Computed values

* Ga1 Re1 Si1 (space group P4/nmm): HSE06 formation energy -0.44 eV per atom
* As2 Ga1 In1 (space group P3m1), 2:2 superlattice: PBEsol computed band gap 0.00 eV [observed: Ga0.5In0.5As (alloy): band gap = 0.8 eV (polycrystal, 100 K, direct, n = 5e16 to 2.5e18 cm-3, photoconductivity)]
* Ge2SnPbC2 (space group Pmm2), 2 + 2 superlattice: PBEsol (remark: doubtful: the cells may differ in a second way, such as a distortion that only some of them made, so their differences needn't come from the stated change) formation energy 0.83 eV per atom
* Ir4GaSn2Pb (space group P-6m2), 1 + 1 superlattice: LDA (VWN) density of states within about 0.4 eV of the Fermi level 0.495 states/eV per atom
* Lu1 Mn2 Ru2 Sc1 Si4 (space group C222): MACE-MPA-0 (machine-learned potential) volume 15.7 Å³ per atom
* Ge1 O4 Ti1 (space group I4_1/a): MS2 (remark: doubtful) hole mass (harmonic mean over directions) 2.835 m_e
* Lu1 Y1 (space group P-6m2), 3:3 superlattice: r2SCAN density 7.005 g/cm³, mean distance to the nearest neighbour 3.455 Å, lattice constant a 3.594 Å, lattice constant c 16.77 Å, mean distance from Lu to its 12 nearest neighbours 3.511 Å, mean distance from Y to its 12 nearest neighbours 3.565 Å
* Ce1 S2 (space group Fm-3m): HSE06 onset of strong absorption (10 per μm) 2.154 eV, reflectance at 589 nm 42.68 %, refractive index at 589 nm 4.756, extinction coefficient at 589 nm 0.235, refractive index at 193 nm 2.081, extinction coefficient at 193 nm 0.669
* Ta5Nb5Mn2 (space group Pmmm), 1 + 1 superlattice: AM05 density of states within about 0.4 eV of the Fermi level 1.048 states/eV per atom
* Ba6 S5 (space group C2/m): PET-OMAD-S (machine-learned potential) elastic Debye temperature 221.4 K
* C2 Ta1 Zr1 (space group R-3m), 1:1 superlattice: rev-vdW-DF2 bulk modulus 283 GPa
* Al1 Ni2 Ta1 (space group Fm-3m): EAM (force field) longitudinal speed of sound in a polycrystal 4.098 km/s, transverse speed of sound in a polycrystal 1.690 km/s, elastic Debye temperature 237.9 K [observed: Debye temperature = 299 K (calorimetric, low-temperature specific heat)]